Calculated properties

| formula | symmetry | system | method | volume [Å³/atom] | experiment |
|---|---|---|---|---|---|
| Fe5W3 | No. 155 | - | r2SCAN+rVV10 | 13.0 | - |
| chalcopyrite AgTlSe2 | No. 122 | biaxially strained by -2.25% in the (100) plane | PBEsol | 28.1 | unstrained AgTlSe2 (P-31m): volume = 28.01 Å³/atom (diffraction) |
| Ga3AlAs2Sb2 | No. 156 | biaxially strained by -2% in the (11-20) plane | optPBE-vdW | 26.4 | - |
| Co3Pt3Ni2 | No. 69 | - | N12 | 12.4 | - |
| Ta2TiSi2C5 | No. 156 | - | HSE06 | 12.3 | - |
| Ca3SiO | Imma | - | PET-MAD-S 1.6 (machine-learned potential) | 20.7 | Ca3SiO (Pnma): volume = 20.98 Å³/atom (diffraction) |
| ScO2 | No. 2 | - | r2SCAN+D3(BJ) | 10.8 | - |
| wurtzite GaP | - | biaxially strained by +2.4% in the (10-10) plane | PBEsol+D3(BJ) | 20.6 | unstrained GaP (F-43m): volume = 20.24 Å³/atom (diffraction) |
| Mg4ZnSe5 | I-4m2 | - | PET-OMat-S (machine-learned potential) | 26.3 | - |
| PtSSe | P3m1 | at 4 GPa | HSE06+D3(BJ) | 16.9 | - |
| TiRuAl4 | No. 38 | - | r2SCAN+rVV10 | 14.8 | - |
| BaSrCu3O5 | No. 38 | - | r2SCAN+rVV10 | 13.9 | - |